DFT results

ordered Mg0.2Cd0.2Zn0.6O (space group R3m); LDA (remark: doubtful: it includes the strain energy of another functional's geometry); formation energy from the elements: -1.83 eV per atom
Ge2S3Te (space group Pm); r2SCAN+D3(BJ); volume per atom: 22.2 A^3/atom
TlVF3 (space group Pm-3m); SevenNet-0 (machine-learned potential); volume per atom: 15.9 A^3/atom
CoTaGe (space group P63mc); PBEsol; polycrystalline shear modulus in the Voigt-Reuss-Hill approximation: 103.6 GPa; E_Hill: 265.0 GPa; C11: 366.0 GPa; C12: 158.8 GPa; C13: 127.9 GPa; C33: 270.1 GPa
Zn3Mg2Ca (space group P4/mmm); PBEsol; near-Fermi-level density of states (DOS, window half-width ≈ 0.2 eV): 0.384 states/eV per atom
wurtzite MgTe (space group P63mc); r2SCAN; length of lattice vector a: 4.573 Å; lattice constant c: 7.451 Å; ρ_calc: 3.739 g/cc; mean nearest-neighbour (NN) spacing: 2.797 Å; average distance between Te and its 4 nearest neighbours: 2.798 Å; vs lab value: a = 4.54, c = 7.395 Å, density = 3.85 g/cm³ (wurtzite)
Cu6AuGe (space group P-6m2); MACE-MPA-0 (machine-learned potential) (remark: without LO-TO splitting); highest phonon wavenumber at q = 0 (without LO–TO splitting): 208 cm^-1
WYB4 (space group P6/mmm); PBEsol; volume per atom: 9.9 A^3/atom
ordered SnS1.5Se0.5 (space group P-1); PBE0; computed band gap: 2.29 eV
Al3InN3As (space group R3m), +1.5% equibiaxial strain in (0001); r2SCAN (remark: doubtful); E(ε) − E(0): 4.427 meV atom⁻¹
BiNiIn (space group F-43m); SOGGA; volume per atom: 21.0 A^3/atom
B5N3PAs (space group Imm2), shear strain of +0.75% between the [001] and [100] directions; r2SCAN+SOC; E(ε) − E(0): 0.362 meV atom⁻¹; tangential stress: 1.861 GPa
ZnCuNiSr (space group R3m); HSE06; computed band gap: 0.00 eV
Ta2Se (space group P4/nmm); r2SCAN; volume per atom: 19.5 A^3/atom; vs lab value: volume = 18.67 Å³/atom (diffraction)
Pb2SrTe3 (space group P-3m1); r2SCAN; volume per atom: 36.0 A^3/atom
MnCdS2 (space group Pmm2); PBEsol (remark: not the ground state); lowest ω_opt(Γ) (< 0 if imaginary): 36.78 cm^-1